Computed values

Calculations on Pb3P2Se6 (space group P-3) (-2% uniaxial strain along [1-100]) with hybrid DFT (HSE06) yield a cell length c of 6.789 Å, a crystal density of 6.085 g/cm³, an average nearest-neighbor distance of 2.481 Å, a min. P–1NN distance of 2.260 Å, a distance from P to its farthest first-shell neighbor of 2.266 Å and a strain averaged over the two transverse directions of 0.767 %. With DFT (LDA), we obtain for Bi$_8$Te$_3$ (space group R$\bar{3}$m, #166) (remark: doubtful: it includes the strain energy of another functional's geometry) a formation enthalpy of -0.08 eV per atom. Calculations on BaFeLaO$_4$ (space group I4mm, #107) with MS-PBEl (remark: doubtful: it includes the strain energy of another functional's geometry) yield a formation enthalpy of -2.46 eV per atom. Calculations on LiVOsSn (space group F-43m) with DFT (r2SCAN) yield a formation enthalpy of -0.23 eV per atom. With DFT (PBEsol), we obtain for LiSbSe$_2$ (space group R$\bar{3}$m, #166) a crystal density of 5.312 g/cm³, an average nearest-neighbor distance of 2.798 Å, a lattice parameter a of 4.006 Å, a cell length c of 19.34 Å and an average distance from the Li site to its 6 nearest neighbors of 2.777 Å. With r2SCAN+rVV10, we obtain for SnTe2 (space group P63/mmc) a crystal density of 6.670 g/cm³, an average nearest-neighbor distance of 3.057 Å, a lattice parameter a of 4.153 Å, a cell length c of 12.46 Å and a shortest distance between tin and a neighbouring atom of 3.057 Å. Calculations on Ag$_6$GaZn (space group P$\bar{6}$m2, #187) with PET-OMAD-S (machine-learned potential) yield a K$_0$ of 110 GPa. With hybrid DFT (HSE06), we obtain for Cd$_4$Se$_2$Te$_3$Zn (space group Cm, #8) a calculated E$_g$^dir of 1.244 eV. Calculations on Ir$_2$Nb$_3$Ti$_3$ (space group Pmm2, #25) with r2SCAN+D3(BJ)-ATM+SOC yield a mean atomic volume of 16.2 A^3/atom. Calculations on As$_2$TeZr$_2$ (space group Immm, #71) with PET-OMat-S (machine-learned potential) yield a frequency of the lowest Γ-point optical mode (negative values denote imaginary frequencies) of 46.86 1/cm. With DFT (r2SCAN), we obtain for BiO$_6$PbSbSr (space group F$\bar{4}$3m, #216) a mean atomic volume of 15.3 A^3/atom. With LAK, we obtain for Cs$_3$FeO$_4$ (space group I4/mmm, #139) a largest local magnetic moment (spin contribution) of 3.108 μ_B. Calculations on LaCu2Ga2 (space group P4/nmm) with MS-B86bl yield a mean density of states in a window of roughly ±0.2 eV centred on E$_F$ of 0.624 states/eV per atom. Calculations on Pb7Se3Te4 (space group R3m) with DFT (r2SCAN) yield a hole effective mass m$_h$* harmonically averaged over directions of 0.158 mₑ. With hybrid DFT (HSE06), we obtain for K$_3$MnO$_4$ (space group I$\bar{4}$2m, #121) a largest local magnetic moment (spin contribution) of 1.799 μ_B. Experimentally, HNaO (Cmcm) has a formation enthalpy of -427 kJ/mol (298 K). Calculations on monoclinic HNaO with hybrid DFT (HSE06) yield a formation enthalpy of -1.36 eV per atom. As measured, Fe3S4 (R-3m) has a volume of 17.13 Å³/atom (diffraction). With DFT (PBEsol), we obtain for Fe$_3$S$_4$ (space group C2/m, #12) a mean atomic volume of 12.5 A^3/atom. Calculations on Br$_3$Ce (space group P6$_3$/m, #176) with hybrid DFT (HSE06) yield a magnetic moment per atom of 0.25 μ_B/atom. With DFT (r2SCAN), we obtain for LuV$_2$ (space group P6/mmm, #191) a mean atomic volume of 17.7 A^3/atom. With DFT (r2SCAN), we obtain for In$_3$Sb$_6$Sc$_2$Y (space group P3m1, #156) a mean density of states in a window of roughly ±0.4 eV centred on E$_F$ of 0.405 states/eV per atom. Calculations on Ni$_3$PtSb$_4$Ti$_3$ (space group Cm, #8) with SevenNet-0 (machine-learned potential) yield a mean atomic volume of 19.5 A^3/atom. Calculations on Ba4AlInSn2Sb2 (space group Pm) with TASK yield a calculated E$_{gap}$ of 0.24 eV. Calculations on GeO$_4$Si (space group P$\bar{4}$2$_1$m, #113) (under biaxial strain of -0.8% in the (100) plane) with DFT (PBEsol) yield a total energy per atom referenced to zero strain of 1.800 meV atom⁻¹ and a mean in-plane stress (negative in compression) of -3.854 GPa. Calculations on K2NiF4-type F$_4$MnRb$_2$ with DFT (r2SCAN) yield a formation enthalpy of -3.00 eV per atom.